Task: estimate the GGA-PBEsol result for RuCo3Ni2 intermetallic (space group Pmmm).
Answer: cell parameter a 2.479 Å, unit-cell edge length b 3.551 Å, c 7.448 Å, ρ_calc 10.01 g cm⁻³, nearest-neighbor distance averaged over all atoms 2.415 Å and shortest interatomic contact 2.365 Å

Task: estimate the LDA result for IrPd3 intermetallic (space group P-3m1).
Answer: cell parameter a 2.712 Å, c 8.881 Å, ρ_calc 15.02 g cm⁻³, nearest-neighbor distance averaged over all atoms 2.697 Å and shortest interatomic contact 2.692 Å

Task: estimate the GGA-PBEsol result for tellurium-site iodine in zinc telluride (ZnTe) (space group P6422) (1 in 12).
Answer: cell parameter a 4.234 Å, c 9.812 Å, mean dopant–neighbour distance over the 4 closest atoms 2.926 Å and relative change in mean atomic volume 1.597 %

Q: What does r²SCAN give for hafnium zirconium tantalum nitride (Hf2ZrTa3N6) (space group P3m1)?
A: The cell parameter a is 3.041 Å and the c is 16.67 Å.

Q: What does GGA-PBE give for PdSn4 intermetallic (space group Ccce)?
A: The cell parameter a is 6.544 Å, the unit-cell edge length b is 11.68 Å, the c is 6.536 Å, the ρ_calc is 7.730 g cm⁻³, the nearest-neighbor distance averaged over all atoms is 2.828 Å and the shortest interatomic contact is 2.828 Å.
As measured, it has a = 6.441 Å (298 K, Bond X-ray diffractometry, on the paper's own axes).

Task: estimate the GGA-PBE result for silicon-site aluminum (site 1 of 2) in ordered Ge0.5Si2.5N4 (space group I-4) (1 in 10).
Answer: cell parameter a 6.575 Å, c 6.609 Å, mean dopant–neighbour distance over the 4 closest atoms 1.869 Å and relative change in mean atomic volume 1.560 %

Q: What does GGA-PBEsol give for sulfur-site phosphorus in ordered CdS0.5Se0.5 (space group P-4m2) (under +3% of biaxial strain in the (001) plane, 1 in 8)?
A: The cell parameter a is 4.341 Å, the c is 5.679 Å, the mean dopant–neighbour distance over the 4 closest atoms is 2.505 Å and the relative change in mean atomic volume is -0.166 %.

Q: What does GGA-PBE give for arsenic-site nitrogen (next to 3 Ga and 1 In) in ordered In0.5Ga0.5As (space group P3m1) (1 in 18)?
A: The cell parameter a is 4.163 Å, the c is 6.886 Å, the mean dopant–neighbour distance over the 4 closest atoms is 2.169 Å and the relative change in mean atomic volume is -3.308 %.

Task: estimate the GGA-PBE result for a (110) film of AlNi intermetallic (about 10 Å thick).
Answer: cell parameter a 2.893 Å, unit-cell edge length b 4.091 Å, nearest-neighbor distance averaged over all atoms 2.464 Å and distance between the outermost atomic planes 8.315 Å

Task: estimate the GGA-PBE result for germanium-site chromium in ilmenite-type ZnGeO3 (space group R-3) (25% Cr).
Answer: cell parameter a 5.046 Å, c 14.03 Å, mean dopant–neighbour distance over the 6 closest atoms 1.935 Å and relative change in mean atomic volume -0.304 %

Task: estimate the GGA-PBEsol result for sulfur-site bromine (site 1 of 4) in As2 Cr1 K1 S7 (space group C2) (1 in 21).
Answer: cell parameter a 8.991 Å, unit-cell edge length b 9.767 Å, c 6.398 Å, mean dopant–neighbour distance over the 2 closest atoms 2.752 Å and relative change in mean atomic volume 1.754 %

Task: estimate the GGA-PBEsol result for nitrogen-site oxygen (next to 1 Al and 3 In) in indium aluminum nitride (InAl2N3) (space group P63mc) (1 in 18).
Answer: cell parameter a 3.228 Å, c 16.05 Å, mean dopant–neighbour distance over the 4 closest atoms 2.083 Å and relative change in mean atomic volume 0.050 %

Task: estimate the GGA-PBE result for MnFeTe2 (space group P-3m1).
Answer: cell parameter a 4.163 Å, c 5.341 Å, ρ_calc 7.582 g cm⁻³, nearest-neighbor distance averaged over all atoms 2.677 Å and shortest interatomic contact 2.670 Å

Task: estimate the r²SCAN result for ordered In0.6Al0.4P0.6As0.4 (space group Cm).
Answer: cell parameter a 13.60 Å, unit-cell edge length b 4.103 Å and c 10.05 Å

Task: estimate the GGA-PBE result for ordered InP0.5As0.5 (space group R-3m).
Answer: cell parameter a 3.965 Å and c 19.84 Å

Task: estimate the r²SCAN result for titanium-site lead in delta-TiH2 (1 in 8).
Answer: cell parameter a 4.541 Å, mean dopant–neighbour distance over the 8 closest atoms 2.454 Å and relative change in mean atomic volume 9.200 %

Task: estimate the GGA-PBE result for gallium-site indium (next to 4 Ga and 8 Ta) in Ta2Ga3 intermetallic (space group P4/m) (1 in 18).
Answer: cell parameter a 6.363 Å, c 4.142 Å, mean dopant–neighbour distance over the 12 closest atoms 2.938 Å and relative change in mean atomic volume 1.202 %

Task: estimate the GGA-PBEsol result for Hf substituting for Ca in C15 CaNi2 (space group Fd-3m) (1 in 8).
Answer: cell parameter a 7.038 Å, mean dopant–neighbour distance over the 16 closest atoms 2.888 Å and relative change in mean atomic volume -1.360 %

Q: What does GGA-PBEsol give for ordered Mg0.2Zn0.8O (space group R3m)?
A: The cell parameter a is 3.228 Å and the c is 39.39 Å.

Q: What does LDA give for Sr2TiNbO6 (space group P4/mmm)?
A: The cell parameter a is 5.540 Å and the c is 3.932 Å.

Task: estimate the GGA-PBEsol result for calcium-site yttrium (site 2 of 2) in ordered Ba0.5Sr0.5CaSn (space group Pmn21) (1 in 8).
Answer: cell parameter a 5.188 Å, unit-cell edge length b 8.498 Å, c 9.519 Å, mean dopant–neighbour distance over the 4 closest atoms 3.114 Å and relative change in mean atomic volume -0.667 %

Task: estimate the GGA-PBEsol result for ordered Sc0.5Al0.5N (space group P4/mmm).
Answer: cell parameter a 3.034 Å, c 4.310 Å, ρ_calc 4.185 g cm⁻³, nearest-neighbor distance averaged over all atoms 2.145 Å and shortest interatomic contact 2.145 Å

Q: What does GGA-PBE give for scandium-site gallium in rock-salt ScN (1 in 16)?
A: The cell parameter a is 4.500 Å, the mean dopant–neighbour distance over the 6 closest atoms is 2.244 Å and the relative change in mean atomic volume is -0.720 %.

Q: What does GGA-PBEsol give for carbon-site arsenic (next to 1 Si and 3 Ta) in C2 Si1 Ta1 (space group P3m1) (1 in 16)?
A: The cell parameter a is 3.226 Å, the c is 11.18 Å, the mean dopant–neighbour distance over the 4 closest atoms is 2.385 Å and the relative change in mean atomic volume is 3.473 %.

Task: estimate the GGA-PBE result for Zr substituting for La (site 1 of 5) in La5YO9 (space group P3m1) (6.67% Zr).
Answer: cell parameter a 3.873 Å, c 18.31 Å, mean dopant–neighbour distance over the 7 closest atoms 2.257 Å and relative change in mean atomic volume -1.744 %

Task: estimate the GGA-PBE result for delta-WN.
Answer: cell parameter a 2.869 Å, c 2.905 Å, ρ_calc 15.87 g cm⁻³, nearest-neighbor distance averaged over all atoms 2.203 Å and shortest interatomic contact 2.203 Å
Measurements on it find a = 2.893, c = 2.826 Å (delta, hexagonal) and a density of 15940 kg/m³ (hexagonal).

Q: What does GGA-PBE give for Al1 As1 Ga1 N1 (space group Pmm2)?
A: The cell parameter a is 3.533 Å, the unit-cell edge length b is 3.671 Å and the c is 5.104 Å.

Q: What does GGA-PBEsol give for ordered Ga0.8Al0.2Sb (space group R3m)?
A: The cell parameter a is 4.330 Å, the c is 52.96 Å, the ρ_calc is 5.300 g cm⁻³, the nearest-neighbor distance averaged over all atoms is 2.648 Å and the shortest interatomic contact is 2.644 Å.

Task: estimate the GGA-PBEsol result for tin-site antimony (site 2 of 2) in NbSn2 intermetallic (space group Fddd) (12.5% Sb).
Answer: cell parameter a 5.578 Å, unit-cell edge length b 9.817 Å, c 19.13 Å, mean dopant–neighbour distance over the 15 closest atoms 3.351 Å and relative change in mean atomic volume -0.424 %

Q: What does GGA-PBEsol give for niobium phosphide (NbP) (space group P63/mmc)?
A: The cell parameter a is 3.273 Å and the c is 6.690 Å.

Q: What does GGA-PBEsol give for LaAu (space group Cmcm)?
A: The cell parameter a is 3.934 Å, the unit-cell edge length b is 11.37 Å, the c is 4.761 Å, the ρ_calc is 10.48 g cm⁻³, the nearest-neighbor distance averaged over all atoms is 3.106 Å and the shortest interatomic contact is 3.070 Å.
In the lab, it shows a = 3.95, b = 11.2, c = 4.78 Å (on the paper's own axes).

Q: What does GGA-PBEsol give for RuIr2Si6 (space group I4/mmm)?
A: The cell parameter a is 3.952 Å, the c is 17.48 Å, the ρ_calc is 7.957 g cm⁻³, the nearest-neighbor distance averaged over all atoms is 2.449 Å and the shortest interatomic contact is 2.445 Å.